First-principles data

When Tl4Ga4SeSTe6 (space group Pm) is calculated with r2SCAN, the D(E) averaged from about 0.4 eV below to about 0.4 eV above EF is 0.289 states/eV per atom.
We ran PBEsol on Co3Sn4 (space group R-3m) (on the lattice of Rh3Sn4) and found that its magnetic moment per atom is 0.22 μB per atom.
We ran rev-vdW-DF2 on SbSe2 (space group C2/m) and found that its calculated bandgap energy is 0.52 eV.
We ran PET-OMat-S (machine-learned potential) on Ir2CoAl2 (space group I4/mmm) and found that its cell volume per atom is 13.9 Å3/atom.
We ran SevenNet-0 (machine-learned potential) on B7N5P2 (space group R3m) and found that its single-crystal elastic constant C44 is 117.1 GPa, its Poisson's ratio (Voigt–Reuss–Hill average) is 0.224, its calculated Vickers hardness (empirical relation) is 20.67 GPa, its polycrystalline P-wave velocity is 10.85 km s⁻¹, its transverse sound velocity vt of the polycrystalline aggregate is 6.468 km s⁻¹ and its Debye temperature from elastic constants is 1088 K.
We ran SevenNet-0 (machine-learned potential) on WCo2Ni (space group P4/mmm) and found that its E_f is -0.13 eV atom⁻¹.
When GeSi13 (space group Cm) is calculated with PET-OMAD-S (machine-learned potential), the cell volume per atom is 20.2 Å3/atom.
In the lab, SnSSe (alloy, P-3m1) shows a band gap of 1.59 eV (nanostructure, diffuse reflectance). We ran r2SCAN on SnSSe (space group Pmc21) and found that its calculated bandgap energy is 1.01 eV.
We ran PBEsol on Cs4Cu2PBi (space group Amm2) and found that its harmonic mean of the directional hole effective masses is 1.050 m0 and its median energy of optical transitions is 3.029 eV.
We ran r2SCAN+rVV10 on C6H18I2N2Pd (space group C2/m) and found that its calculated bandgap energy is 1.89 eV.
When Ca2CrSbO6 (space group C2/m) (spins 120° spiral) is calculated with PBEsol, the nearest-neighbor distance averaged over all atoms is 2.042 Å.
When MgSnCl6 (space group R-3) is calculated with SevenNet-0 (machine-learned potential), the cell volume per atom is 25.3 Å3/atom.
When Mg2Cd2ZnSe5 (space group Imm2) (on the lattice of Mg2Cd2ZnS5) is calculated with HSE06, the calculated bandgap energy is 2.88 eV.
We ran PBEsol on ScHfPd4Si2 (space group Amm2) and found that its E_f is -0.94 eV atom⁻¹.
We ran r2SCAN+SOC on TaTiSi4 (space group P2/c) (+1.5% biaxial strain in the (100) plane, other dimensions held) and found that its D(E) averaged from about 0.4 eV below to about 0.4 eV above EF is 0.286 states/eV per atom.
When americium oxychloride (space group P4/nmm) (+2.25% uniaxial strain along [110], other dimensions held) is calculated with PBEsol+SOC (remark: doubtful), the calculated bandgap energy is 0.00 eV.
When MnIr3Al2 (space group P-3m1) (spins 90° spiral) is calculated with PBEsol, the nearest-neighbor distance averaged over all atoms is 2.582 Å.
When Ti7Fe4Co2 (space group C2/m) (at 6 GPa) is calculated with EAM (force field), the cell volume per atom is 13.9 Å3/atom.
We ran r2SCAN on Ba3HfTi2O9 (space group Amm2) and found that its cell length a is 12.04 Å, its unit cell dimension b is 5.801 Å, its cell length c is 5.830 Å, its mass per unit volume is 6.768 g cm⁻³, its nearest-neighbor distance averaged over all atoms is 2.108 Å and its d_min(Hf–first shell) is 2.049 Å.
We ran PBEsol on high-pressure uranium(VI) oxide (+5.4% shear strain between [100] and [010]) and found that its E_strained − E_unstrained is 12.99 meV atom⁻¹.
We ran r2SCAN on Ca2AlNbO6 (space group Fm-3m) (on the lattice of Sr2AlNbO6) and found that its calculated smallest direct gap is 3.391 eV.
We ran PBEsol on Cs2CaCd2S4 (space group C2/m) and found that its harmonic mean of the directional hole effective masses is 0.766 m0, its modulus of rigidity (Hill average) is 16.48 GPa, its Hill-averaged Young's modulus is 41.67 GPa, its Poisson's ratio (Voigt–Reuss–Hill average) is 0.264 and its polycrystalline P-wave velocity is 3.441 km s⁻¹.
When a sheet of TiS2 (on the lattice of HfS2) is calculated with HSE06, the E_vac − E_CBM is 5.39 eV.
We ran PET-OMat-S (machine-learned potential) on Ba2Al7Sn (space group P-4m2) (remark: without LO-TO splitting) and found that its highest-frequency Γ mode without LO–TO splitting is 321 cm-1.